Calculated properties

- CuCo2Ti3 [No. 123], +1.5% isotropic strain within the (001) plane: r²SCAN volume 13.9 Å³/atom
- InGa3Al2N6 [P-4m2]: HLE16 (remark: doubtful) hole mass (harmonic mean over directions) 0.733 m_e
- In2TeS4 [No. 12], -2.25% isotropic strain within the (001) plane: PBEsol+D3(BJ) (remark: doubtful: it relaxed to a cell whose proportions differ from the given one's by over 8%) energy relative to the unstrained cell 4.625 meV/atom, mean in-plane stress, positive in tension -1.381 GPa
- SnScTe [No. 129], under 2 GPa: PBEsol lowest optical phonon at the zone centre (negative if imaginary) 46.29 cm⁻¹
- SnSr3Li4SiN6 [No. 8]: r²SCAN theoretical band gap 2.41 eV
- BeMgSbH [No. 156]: MACE-MPA-0 (machine-learned potential) shear modulus (Hill average) 20.30 GPa, Young's modulus (Hill average) 54.17 GPa, elastic constant C11 97.18 GPa, elastic constant C12 59.51 GPa, elastic constant C13 31.21 GPa, elastic constant C33 70.05 GPa
- Zr2CN4 [P-3m1]: HSE06+BSE binding energy of the lowest direct exciton 0.290 eV, refractive index at 589 nm with excitons 2.679
- ZrV3C4 [Pmm2]: PET-OMat-S (machine-learned potential) (remark: doubtful: it relaxed to a cell whose proportions differ from the given one's by over 8%) shear modulus (Hill average) 31.97 GPa, Young's modulus (Hill average) 89.59 GPa, Poisson's ratio (Hill average) 0.401, longitudinal speed of sound in a polycrystal 6.304 km/s, transverse speed of sound in a polycrystal 2.563 km/s, elastic Debye temperature 372.7 K
- Cu2Ta [No. 139]: PBEsol (remark: doubtful) phonon-limited resistivity at 300 K 16.9 μΩ cm
- Sc4AsSbPBi [P2/m]: r²SCAN density of states within about 0.4 eV of the Fermi level 0.141 states/eV per atom, highest zone-centre vibration of the computed cell 295.4 cm⁻¹, energy of mixing from Sc4AsSb2Bi and Sc4AsP2Bi in the P2/m structure 74.76 meV/atom
- HfSn2GeP4 [No. 8]: HSE06 theoretical band gap 0.96 eV
- Ag2Se [No. 164]: rSCAN density of states within about 0.2 eV of the Fermi level 0.166 states/eV per atom, mean Fermi velocity 3.696 10⁵ m/s
- Ag2InScSe3S [P1]: r2SCAN+SOC (remark: doubtful) hole mass (harmonic mean over directions) 0.819 m_e
- AlY5N6 [No. 65]: r²SCAN theoretical band gap 0.77 eV
- PdCs2H3Cl [No. 38]: PET-MAD-S 1.6+D3(BJ) (machine-learned potential) (remark: doubtful: it relaxed to a cell whose proportions differ from the given one's by over 8%) shear modulus (Hill average) 10.47 GPa, Young's modulus (Hill average) 25.01 GPa, Poisson's ratio (Hill average) 0.194, longitudinal speed of sound in a polycrystal 2.555 km/s, transverse speed of sound in a polycrystal 1.574 km/s, elastic Debye temperature 181.7 K
- cubic TiS2, (110)-plane biaxial strain: -2.25%, cell clamped out of plane: PBEsol lowest optical phonon at the zone centre (negative if imaginary) 97.37 cm⁻¹
- Ga2AlP3 [I-4m2], +0.75% biaxial strain in the (001) plane: WC volume 20.7 Å³/atom
- Mn4ZrSc [No. 216]: PBEsol+DMFT largest lasting moment of a d shell in the paramagnet 0.756 μB, largest instantaneous moment of a d shell 2.180 μB, mass enhancement of the quasiparticles 1.804
- BiNiIn2AgSb [No. 5], under 2 GPa: MACE-MPA-0 (machine-learned potential) volume 21.9 Å³/atom
- Rb2MgCaI6 [No. 6]: MVS (remark: doubtful) hole mass (harmonic mean over directions) 1.449 m_e
- LaMgNO [No. 26]: PBEsol lowest optical phonon at the zone centre (negative if imaginary) 87.65 cm⁻¹
- CuPt [No. 129]: PBEsol (remark: without LO-TO splitting) highest zone-center phonon frequency 246 cm-1
- Ge2SiN4 [Fd-3m]: r²SCAN volume 9.3 Å³/atom
- Hf2TiNbGe2 [P-4m2]: PBEsol density of states within about 0.2 eV of the Fermi level 0.552 states/eV per atom, shear modulus (Hill average) 70.76 GPa, Young's modulus (Hill average) 184.2 GPa, elastic constant C11 198.7 GPa, elastic constant C12 161.5 GPa, elastic constant C13 89.00 GPa
- PdRuP [No. 129]: r2SCAN+rVV10 volume 14.6 Å³/atom
- Ga2GeTe [No. 122], +2% isotropic strain within the (001) plane: HSE06 theoretical band gap 0.76 eV
- AgTeF6 [Fm-3m], +2.4% biaxial strain in the (111) plane, other dimensions held: PBEsol+D3 density of states within about 0.2 eV of the Fermi level 0.190 states/eV per atom
- RbAgC2 [P4/mmm]: r2SCAN+D3(BJ) (remark: without LO-TO splitting) highest zone-center phonon frequency 2017 cm-1; vs expt.: highest zone-centre phonon = 1961 cm⁻¹ (powder, Raman)
- ThOHCl [No. 166]: vdW-DF2 hole mass (harmonic mean over directions) 0.994 m_e, shear modulus (Hill average) 26.02 GPa, Young's modulus (Hill average) 65.31 GPa, elastic constant C11 155.0 GPa, elastic constant C12 42.06 GPa
- Sb2Ti4O11 [No. 12]: LDA formation energy -2.79 eV/atom
- Zn2Mg2S3Te [No. 65]: r²SCAN volume 18.9 Å³/atom
- Ta2Nb3V [R-3m]: PET-OMat-S (machine-learned potential) (remark: without LO-TO splitting) highest zone-center phonon frequency 360 cm-1